{"compound": "Ti3NbCN3", "space_group": "P4/mmm, #123", "method": "SevenNet-l3i5 (machine-learned potential)", "shear modulus (Hill average) [GPa]": 142.2, "Young's modulus (Hill average) [GPa]": 364.7, "elastic constant C11 [GPa]": 532.1, "elastic constant C12 [GPa]": 170.9, "elastic constant C13 [GPa]": 147.2, "elastic constant C33 [GPa]": 519.8}
{"compound": "RbNaCdSe2", "space_group": "I-4m2, #119", "method": "PET-OMat-S (machine-learned potential)", "shear modulus (Hill average) [GPa]": 7.06, "Young's modulus (Hill average) [GPa]": 18.73, "elastic constant C11 [GPa]": 44.10, "elastic constant C12 [GPa]": 8.21, "elastic constant C13 [GPa]": 7.29, "elastic constant C33 [GPa]": 30.60}
{"compound": "FeSi", "space_group": "Pm-3m", "experiment": "FeSi (P213): shear modulus 116.5 GPa (ultrasonic interferometry with synchrotron X-rays), Young's modulus 312 GPa (polycrystal, 273 K, flexural resonance)", "method": "PET-OMAD-S (machine-learned potential)", "shear modulus (Hill average) [GPa]": 125.2, "Young's modulus (Hill average) [GPa]": 319.9, "elastic constant C11 [GPa]": 383.3, "elastic constant C12 [GPa]": 168.4, "elastic constant C44 [GPa]": 138.6, "Poisson's ratio (Hill average)": 0.278}
{"compound": "PdPtS4Cl4", "space_group": "P-1, #2", "method": "PET-OMAD-S+D3(BJ) (machine-learned potential)", "shear modulus (Hill average) [GPa]": 23.09, "Young's modulus (Hill average) [GPa]": 58.30, "highest zone-centre vibration of the computed cell [cm⁻¹]": 448.6, "energy of mixing from PtS2Cl2 and PdS2Cl2 in the C2/m structure [meV/atom]": -1.117, "Poisson's ratio (Hill average)": 0.263}
{"compound": "Ag2HgSnS4", "space_group": "I-42m, #121", "method": "PET-OMat-S (machine-learned potential)", "shear modulus (Hill average) [GPa]": 15.40, "Young's modulus (Hill average) [GPa]": 41.91, "elastic constant C11 [GPa]": 60.81, "elastic constant C12 [GPa]": 45.18, "elastic constant C13 [GPa]": 43.80, "elastic constant C33 [GPa]": 63.95}
{"compound": "InGa4As2Sb3", "space_group": "Imm2, #44", "method": "MACE-MPA-0+D3(BJ) (machine-learned potential)", "shear modulus (Hill average) [GPa]": 24.79, "Young's modulus (Hill average) [GPa]": 64.48, "Poisson's ratio (Hill average)": 0.301, "Vickers hardness (empirical estimate) [GPa]": 3.743, "longitudinal speed of sound in a polycrystal [km/s]": 3.975, "transverse speed of sound in a polycrystal [km/s]": 2.122}
{"compound": "Be3CdS2Se2", "space_group": "R3m, #160", "method": "SevenNet-l3i5 (machine-learned potential)", "shear modulus (Hill average) [GPa]": 29.64, "Young's modulus (Hill average) [GPa]": 78.59, "elastic constant C11 [GPa]": 109.4, "elastic constant C12 [GPa]": 43.81, "elastic constant C13 [GPa]": 54.68, "elastic constant C33 [GPa]": 170.9}
{"compound": "Mg4Zn4S5Se3", "space_group": "R3m, #160", "method": "PET-OMAD-S (machine-learned potential)", "shear modulus (Hill average) [GPa]": 21.27, "Young's modulus (Hill average) [GPa]": 57.01, "elastic constant C11 [GPa]": 91.10, "elastic constant C12 [GPa]": 45.60, "elastic constant C13 [GPa]": 38.36, "elastic constant C33 [GPa]": 108.1}